Simulation summary

LaScAl₂O₆(1 0 0) surface in Imm2, d_slab = 10.6 Å
functional: LDA
remark: doubtful: the cells may differ in a second way, such as a distortion that only some of them made, so their differences needn't come from the stated change
calculated energy gap: 3.42 eV

TaNbC₂ in P-6m2, O substituting for C (O_C) (next to 3 Nb and 2 Ta), 1 in every 16 substituted
functional: SevenNet-l3i5 (machine-learned potential)
energy of substitution: -1.63 eV

Au3Ag in C2/m, neutral H interstitial, 36-atom cell
functional: r²SCAN
average DOS within approximately ±0.4 eV of the Fermi level: 0.254 states/eV per atom

MgSn₅O₆ in Pmm2
functional: MACE-MPA-0+D3(BJ) (machine-learned potential)
volume per atom: 17.9 A^3/atom

In4Al4P4Sb3As in Cm
functional: GGA-PBE
volume per atom: 27.8 A^3/atom

B1 lead selenide(1 1 0) surface, d_slab = 11.0 Å
functional: HSE06
IP: 4.74 eV

SnSi₃(1 0 0) surface in C2/m, 6.6 Å film with H-terminated surfaces
functional: LAK
electron affinity χ: 3.23 eV

AlGa₇C₂O₈ in P1
functional: MACE-MPA-0 (machine-learned potential)
K0: 81 GPa

W₂Mo₂S₇Se in Cm, Sb substituting for S (Sb_S) (site 4 of 7), 1 in every 14 substituted
functional: PET-OMat-S+D3(BJ) (machine-learned potential)
energy of substitution: 2.21 eV

WTiC₂(11-20) surface in P-6m2, d_slab = 3.6 Å
functional: GGA-PBE
work function: 4.21 eV

tantalum diarsenide(1 0 0) surface in C2/m, d_slab = 4.1 Å
functional: GGA-PBE
remark: doubtful: it includes the strain energy of another functional's geometry
E_surf: 1.05 J m-2

NbMoN₂ in P3m1
functional: GGA-PBE
lattice parameter a: 2.901 Å
unit-cell parameter c: 11.52 Å

epsilon-indium sulfide
functional: PBE0
remark: doubtful: the k-points may have missed a band edge, or a crossing of bands
calculated largest eigenvalue gap in the neighborhood of the Fermi level: 2.034 eV
calculated E_gap (HOMO-LUMO): 2.034 eV
experiment: In2S3 (β, I41/amd): band gap = 2.1 eV (indirect)

Sn₄S₇Te in P3m1
functional: PBE+D3(BJ)
average DOS within approximately ±0.4 eV of the Fermi level: 0.158 states/eV per atom

NaLiSe(1 1 0) surface in F-43m, d_slab = 13.8 Å
functional: GGA-PBE
remark: doubtful: the cells may differ in a second way, such as a distortion that only some of them made, so their differences needn't come from the stated change
nearest-neighbor distance averaged over all atoms: 2.649 Å
slab thickness between the outermost nuclei: 12.86 Å
shortest interatomic contact: 2.537 Å

lithium hydroxide in P4/nmm, 2D sheet, 2-layer stack
functional: HSE06@PBE
IP: 6.42 eV

MnPTe₃, 2D sheet
functional: GGA-PBE
magnetization M: 0.85 μ_B/atom

Nb₂WMoS₈ in Pmm2
functional: r²SCAN+rVV10
lattice parameter a: 3.259 Å
length of lattice vector b: 12.12 Å
unit-cell parameter c: 5.646 Å

KLaHf₂O₆(1 0 0) surface in I-42m, d_slab = 5.7 Å
functional: r²SCAN
electron affinity χ: 1.30 eV

Ta₃CN₂ in Cm, O substituting for N (O_N) (site 1 of 2), 1 in every 12 substituted
functional: LDA
average DOS within approximately ±0.4 eV of the Fermi level: 0.366 states/eV per atom

C1b NiMnSb(1 1 0) surface, d_slab = 8.4 Å
functional: GGA-PBE
work function: 4.37 eV

MgZn₂O₃ in Imm2
functional: HSE06@PBE
calculated Eg^dir: 3.257 eV
experiment: MgZn2O3 (alloy, P63mc): band gap = 3.99 eV (film, optical transmission)

AgBiPCl in R3m, 2D sheet, 3-layer stack
functional: rev-vdW-DF2
remark: doubtful
work function: 3.86 eV

Sn in Fm-3m, neutral O interstitial, 27-atom cell, from the pure elements
functional: SevenNet-l3i5 (machine-learned potential)
formation energy: -1.67 eV

fcc nickel
functional: ADP (force field)
volume per atom: 10.9 A^3/atom
experiment: volume = 10.94 Å³/atom (diffraction)

Sb4S3Se3 in P2/m, sheet, 1 layer
functional: PBE+D3(BJ)
nearest-neighbor distance averaged over all atoms: 2.725 Å
thickness t measured between outermost atomic centres: 6.997 Å
lattice parameter a: 3.938 Å
length of lattice vector b: 6.807 Å

iron tetraboride(0 1 0) surface in Pnnm, d_slab = 5.3 Å
functional: r²SCAN
remark: doubtful
work function: 5.94 eV

YTaO4 in P21, (100) surface, 10.3 Å film
functional: HSE06@PBE
electron affinity χ: 3.05 eV

Ge₅Si₂C₅ in Pm
functional: r²SCAN
formation energy per atom: 0.46 eV/atom

AlBN₂(0 1 0) surface in Cm, d_slab = 5.4 Å
functional: GGA-PBEsol
IP: 5.13 eV

PtSn, (10-10) film, about 7 Å thick, with In for the outermost Sn
functional: r²SCAN
calculated energy gap: 0.00 eV

orthorhombic palladium monosilicide(0 0 1) surface, d_slab = 6.1 Å
functional: GGA-PBE
work function: 4.48 eV